DFT (r2SCAN) predicts that tetragonal PdNiSn<sub>2</sub> (#99) (+1.5% biaxial strain in the (001) plane) has a lattice constant a of 3.715 Å, a lattice constant c of 5.324 Å, a density of 9.100 g/cm³, a mean distance to the nearest neighbour of 2.621 Å, a shortest distance from Ni to its first shell of neighbours of 2.651 Å and a longest distance from Ni to its first shell of neighbours of 2.749 Å.
hybrid DFT (HSE06) predicts that wurtzite ZnTe (+1% uniaxial strain along [11-20]) has a lattice constant a of 4.333 Å, a lattice constant c of 7.116 Å, a density of 5.502 g/cm³, a mean distance to the nearest neighbour of 2.659 Å, a shortest distance from Te to its first shell of neighbours of 2.659 Å and a longest distance from Te to its first shell of neighbours of 2.666 Å. Experiment gives unstrained ZnTe (F-43m) a density of 5.72 g/cm³. Experiment gives unstrained ZnTe (hexagonal high-temperature form, P63mc) a = 4.31, c = 7.09 Å (high-temperature form, above 430 C).
DFT (r2SCAN) gives Ag2ZnGeSe3Te (Cm) a lattice constant a of 8.234 Å, a lattice constant b of 8.047 Å, a lattice constant c of 7.520 Å, a density of 5.699 g/cm³ and a mean distance to the nearest neighbour of 2.494 Å.
DFT (PBEsol) predicts that monoclinic Ag<sub>8</sub>Sn<sub>3</sub> (#12) has a lattice constant a of 9.290 Å, a lattice constant b of 4.160 Å, a lattice constant c of 10.82 Å, a density of 9.969 g/cm³, a mean distance to the nearest neighbour of 2.913 Å and a β of the conventional cell of 103.7 °.
DFT (PBEsol) gives ZnB4O7 (Cmcm) a lattice constant a of 10.82 Å, a lattice constant b of 6.489 Å, a lattice constant c of 5.173 Å, a density of 4.034 g/cm³ and a mean distance to the nearest neighbour of 1.508 Å. Experiment gives it a = 10.85, b = 6.489, c = 5.173 Å (on the paper's own axes).
DFT (r2SCAN) predicts that orthorhombic In<sub>2</sub>Al<sub>2</sub>PAs<sub>3</sub> (#65) has a lattice constant a of 7.766 Å, a lattice constant b of 10.86 Å, a lattice constant c of 3.847 Å, a density of 5.524 g/cm³, a mean distance to the nearest neighbour of 2.697 Å and a shortest distance from In to its first shell of neighbours of 2.675 Å.
hybrid DFT (HSE06) predicts that trigonal LaGaN<sub>2</sub> (#152) (-1.2% uniaxial strain along [0001]) has a lattice constant a of 5.680 Å, a lattice constant c of 6.442 Å, a density of 6.549 g/cm³, a mean distance to the nearest neighbour of 2.046 Å, a shortest distance from La to its first shell of neighbours of 2.479 Å and a longest distance from La to its first shell of neighbours of 2.503 Å.
DFT (PBEsol) gives CsCl-type CoSi (#221) (no spin) a lattice constant a of 2.758 Å, a density of 6.890 g/cm³ and a mean distance to the nearest neighbour of 2.388 Å. Measurements on CoSi (cubic, P213) find a density of 6.6 g/cm³.
hybrid DFT (HSE06) predicts that orthorhombic ordered Sn<sub>0.3</sub>Ge<sub>0.4</sub>Si<sub>0.3</sub> (#44) (+1.5% biaxial strain in the (001) plane) has a lattice constant a of 4.215 Å, a lattice constant b of 4.215 Å, a lattice constant c of 29.05 Å, a density of 4.702 g/cm³, a mean distance to the nearest neighbour of 2.543 Å and a shortest distance from Si to its first shell of neighbours of 2.481 Å.
DFT (PBEsol) predicts that orthorhombic BaCoO<sub>2</sub> (#67) has a lattice constant a of 5.431 Å, a lattice constant b of 5.444 Å, a lattice constant c of 7.658 Å, a density of 6.696 g/cm³, a mean distance to the nearest neighbour of 2.147 Å and a shortest distance from Ba to its first shell of neighbours of 2.630 Å.
DFT (PBEsol) predicts that hexagonal Ti<sub>2</sub>PtAl<sub>3</sub> (#194) (+1% biaxial strain in the (0001) plane) has a lattice constant a of 5.193 Å, a lattice constant c of 8.011 Å, a density of 6.598 g/cm³, a mean distance to the nearest neighbour of 2.637 Å, a shortest distance from Pt to its first shell of neighbours of 2.525 Å and a longest distance from Pt to its first shell of neighbours of 2.525 Å.
DFT (r2SCAN) predicts that Y2CS (R-3m) has a lattice constant a of 3.720 Å, a lattice constant c of 19.06 Å, a density of 4.838 g/cm³ and a mean distance to the nearest neighbour of 2.606 Å.